Computed values

compound & symmetry & case & functional & remark & result & measured \\
\hline
Mg3ZnSn2O8 & Imm2 & - & r2SCAN+D3(BJ) & - & calculated widest gap near the Fermi level 3.148 eV; calculated gap between filled and empty levels 3.148 eV & - \\
CdIn2SnAs4 & I-42m & - & HSE & - & calculated widest gap near the Fermi level 0.268 eV; calculated gap between filled and empty levels 0.268 eV & - \\
Cd2Zn2Se3Te & R3m & Cu substituting for Cd (site 1 of 2), 1 in 8 & HISS & - & calculated widest gap near the Fermi level 1.703 eV; calculated gap between filled and empty levels 0.000 eV & - \\
Cd4SSeTe2 & Amm2 & - & HSE & - & calculated widest gap near the Fermi level 1.305 eV; calculated gap between filled and empty levels 1.305 eV & - \\
InGaBAs3 & Imm2 & P(As) center (next to 2 B), 1 out of 15 & r2SCAN+D3(BJ) & - & calculated widest gap near the Fermi level 0.410 eV; calculated gap between filled and empty levels 0.410 eV & - \\
germanium disulphide & Fdd2 & Ir(Ge) center (site 1 of 2), 8.33% Ir substitution & GGA-PBEsol & doubtful & calculated widest gap near the Fermi level 0.603 eV & undoped GeS2 (phase not stated): band gap = 3.4 eV \\
CsCoC4O4 & I-4 & - & r²SCAN & - & calculated widest gap near the Fermi level 4.138 eV; calculated gap between filled and empty levels 4.138 eV & - \\
zirconium tungstate & Pmn2_1 & La(Zr) center, 1 out of 4 & HLE16 & - & calculated widest gap near the Fermi level 1.574 eV; calculated gap between filled and empty levels 0.000 eV & undoped ZrW2O8 (P213): band gap = 4.0 eV (powder) \\
rutile NiF2 & P42/mnm & Sb substituting for Ni, 1 in 8 & RS-DDH & - & calculated widest gap near the Fermi level 3.530 eV; net spin moment of the cell 3 μB; largest spin moment on one atom 1.802 μB & undoped NiF2 (P42/mnm): band gap = 9.0 eV \\
manganous sulfide & I-4m2 & P(S) center, 1 out of 16 & HSE & - & calculated widest gap near the Fermi level 1.687 eV; calculated gap between filled and empty levels 0.552 eV; net spin moment of the cell 1 μB; largest spin moment on one atom 4.308 μB & - \\
CdI3 & C2 & - & optB88-vdW & - & calculated widest gap near the Fermi level 1.879 eV; calculated gap between filled and empty levels 1.879 eV & - \\
RbTlS5 & Cm & neutral Tl vacancy, 28-atom cell & HSE & - & calculated widest gap near the Fermi level 1.730 eV; calculated gap between filled and empty levels 0.842 eV; net spin moment of the cell 1 μB; largest spin moment on one atom 0.178 μB & - \\
Cu2ZnSnS4 & I-42m & Sc substituting for Sn, 1 in 5 & HSE & doubtful: a missing or small moment may come from starting with too little spin, or none & calculated widest gap near the Fermi level 1.452 eV; calculated gap between filled and empty levels 0.000 eV & - \\
Sn5S6Se4 & P3m1 & Va(S)^{0} center (site 2 of 6), calculated in a cell of 45 atoms & HSE06+D3(BJ) & - & calculated widest gap near the Fermi level 1.217 eV; calculated gap between filled and empty levels 1.217 eV & undoped SnS1.2Se0.8 (alloy, P-3m1): band gap = 1.71 eV (300 K, piezoreflectance) \\
In3AlP2Sb2 & Amm2 & neutral Al-on-In antisite (site 2 of 2), 32-atom cell & r2SCANh & - & calculated widest gap near the Fermi level 0.854 eV; calculated gap between filled and empty levels 0.854 eV & - \\
Cd4ZnS4Se & Cm & neutral Cd vacancy (site 3 of 4), 30-atom cell & r2SCAN+D4 & - & calculated widest gap near the Fermi level 1.500 eV; calculated gap between filled and empty levels 0.000 eV & - \\